According to HSE06+D3(BJ), PtS2 [R-3m] (-3.6% biaxial strain in the (0001) plane, other dimensions held) has a calculated band gap of 1.01 eV. In experiments on unstrained PtS2 (P-3m1), the band gap is 0.95 eV (layer-type structure).
According to hybrid DFT (HSE06), monoclinic MgMn5SSe5 [Cm] (lattice parameters set to Ca5MgSSe5 values) has a calculated band gap of 1.32 eV.
At the hybrid DFT (HSE06) level, trigonal RbNaAg2Se2 [P-3m1] (lattice parameters set to KNaAg2Se2 values) shows a calculated band gap of 1.02 eV.
At the hybrid DFT (HSE06) level, ZrRu2Si [Fm-3m] (on the lattice of TiRu2Si) shows a calculated band gap of 0.91 eV.
At the r2SCANh+SOC level, cubic GaAsO4 [F-43m] shows a calculated band gap of 4.71 eV.
According to DFT (r2SCAN), tetragonal CsSrSb [P4/nmm] has a calculated band gap of 1.74 eV.
At the PBEsol+D3(BJ) level, monoclinic InGa3P2Sb2 [C2] shows a calculated band gap of 0.43 eV.
According to DFT (r2SCAN), rhombohedral CdZn3O4 [R-3m] has a calculated band gap of 0.94 eV. Experimentally, CdZn3O4 (alloy, P63mc) has a band gap of 2.46 eV (film, near-band-edge luminescence).
At the hybrid DFT (HSE06) level, MgZnO2 [P-4m2] (at 1.5 GPa) shows a calculated band gap of 3.59 eV. As measured, MgZnO2 (alloy, P63mc) has a band gap of 4.5 eV (film).
At the DFT (PBEsol) level, tetragonal Cs2MgTiTe4 [I-42m] shows a calculated band gap of 1.32 eV.
According to DFT (r2SCAN), Na2CuAsSe4 [I-42m] (on the lattice of Na2CuAsS4) has a calculated band gap of 0.57 eV.
According to r2SCAN-L, tetragonal LaRh2B2C [I4/mmm] (lattice parameters set to LaRh2B2N values) has a calculated band gap of 0.00 eV.
According to AM05, tetragonal LaBiO2Br2 [P4mm] (lattice parameters set to LaBiO2Cl2 values) has a calculated band gap of 2.20 eV.
According to r2SCAN+SOC, orthorhombic Zr2V2C3Si [Imm2] (lattice parameters set to Zr2Ta2C3Si values) has a calculated band gap of 0.00 eV.
At the MN12-SX level, Li6S2Se [I4/mmm] (-0.75% biaxial strain in the (001) plane) shows a calculated band gap of 3.94 eV.
At the MS-PBEl level, GaAlO3 [R3m] shows a calculated band gap of 2.22 eV. Measurements on GaAlO3 (alloy, R-3c) find a band gap of 6.45 eV (film, XPS energy-loss onset).